Computed values

formula  symmetry  case  theory  remark  result  observed
FePtB  Cm  -  DFT (PBEsol)  doubtful: it includes the strain energy of another functional's geometry  formation energy from the elements -0.11 eV/atom  -
CsCl-type IrAl  -  at 2 GPa  vdW-DF-C09  -  avg. Fermi velocity vF 4.495 10⁵ m/s  -
Ga2NP  P3m1  -  PBE+D3  -  density of states within about 0.2 eV of the Fermi energy 0.083 states/eV per atom  -
Sr2OBr2  Cmmm  -  HSE06@PBE  -  theoretical bandgap 4.63 eV  -
ZnSnO2  P4mm  -  PET-OMat-S+D3(BJ) (machine-learned potential)  -  atomic volume 16.6 Å³ per atom  -
Na2In2GeS6  Cc  -  PET-OMAD-S (machine-learned potential)  -  atomic volume 25.3 Å³ per atom  volume 25.07 Å³/atom (293 K, diffraction)
FeTaS4  P-6m2  -  DFT (PBEsol)  -  net spin moment 0.23 μ_B/atom  -
NiGaAs  F-43m  on the lattice of NiSiAs  DFT (PBE)  -  net spin moment 0.00 μ_B/atom  -
Sr3PCl3  Pm-3m  on the lattice of Ca3PCl3  PBE0  -  theoretical Eg (direct) 2.491 eV  -
PbZnSSe  Pmm2  -  DFT (PBE)  -  atomic volume 26.6 Å³ per atom  -
MoP  P-6m2  -1.5% biaxial strain in the (0001) plane  DFT (PBEsol)  -  a 3.161 Å; lattice parameter c 3.204 Å; mass per unit volume 7.604 g/cm^3; average nearest-neighbor distance 2.428 Å; shortest Mo–neighbor distance in the first coordination shell 2.428 Å; longest center-to-vertex distance in the Mo coordination polyhedron 2.428 Å  unstrained MoP (WC type, P-6m2): a = 3.23, c = 3.2 Å; unstrained MoP (hexagonal, P-6m2): density 7.34 g/cm³ (298 K)
HfWN2  P-6m2  -  DFT (PBE)  -  atomic volume 11.0 Å³ per atom  -
YHfRu2  P4/mmm  -2.4% biaxial strain in the (001) plane  DFT (PBE)  -  out-of-plane strain ε⊥ for the (001) orientation 1.805 %  -
TiO2  P4_2/nmc  -  PET-OMAD-S+D3(BJ) (machine-learned potential)  doubtful: the cell is unstable against strain in DFT  elastic constant C11 333.7 GPa; elastic constant C12 322.7 GPa; elastic constant C13 76.16 GPa; elastic constant C33 234.9 GPa; elastic constant C44 -143.8 GPa  -
InAlNSb  R3m  -  SevenNet-0 (machine-learned potential)  -  frequency of the lowest Γ-point optical mode (negative values denote imaginary frequencies) 29.95 1/cm  -
PbCaFeNbO6  F-43m  -  DFT (PBE)  not the ground state  formation energy from the elements -2.04 eV/atom  -